Crystal & Symmetry & Case & Method & Remark & Result & experiment \\
\hline
In4Ga2As3Sb3 & P3m1 & Pb-on-In substitution (site 4 of 4), 1/12 substitution & DFT-HSE06 & - & calculated electronic gap between occupied and empty levels 0.000 eV & - \\
SmTiGe & I4/mmm & - & PET-OMat-S (machine-learned potential) & - & cell volume per atom 22.1 A^3/atom & volume = 21.49 Å³/atom (diffraction) \\
Ti2Ge & I4/mcm & (101) surface, 7.8 Å film & DFT-r2SCAN & - & specific surface energy 1.96 J/m² & - \\
BaPdP(100) & I41md & d_slab = 8.7 Å & r²SCAN+SOC & - & near-Fermi-level density of states (DOS, window half-width ≈ 0.2 eV) 0.683 states/eV per atom & - \\
Li2ZrO3 & Cmmm & (100) surface, 4.2 Å film & DFT-r2SCAN & - & electron affinity (EA) 1.07 eV & - \\
La4Zn2In & R-3m & - & BEEF-vdW & - & near-Fermi-level density of states (DOS, window half-width ≈ 0.2 eV) 1.148 states/eV per atom & - \\
CaPdNi3B & P6/mmm & Ga-on-B substitution, 1/6 substitution & DFT-PBEsol & - & near-Fermi-level density of states (DOS, window half-width ≈ 0.4 eV) 0.586 states/eV per atom & - \\
CrIr3(0001) & P63/mmc & d_slab = 8.5 Å & DFT (LDA) & doubtful: it includes the strain energy of another functional's geometry & specific surface energy 3.11 J/m² & - \\
Pt5Sn(100) & C2/m & d_slab = 16.7 Å & optPBE-vdW & - & work function Φ 5.31 eV & - \\
HfTiNbN3 & P3m1 & - & DFT-PBEsol & - & ΔHf -1.65 eV atom⁻¹ & - \\
SrMg3SnN4 & Cm & - & WC & doubtful: it includes the strain energy of another functional's geometry & ΔHf -0.83 eV atom⁻¹ & - \\
MoRu3Al2 & P4/mmm & - & DFT-r2SCAN & - & ΔHf -0.52 eV atom⁻¹ & - \\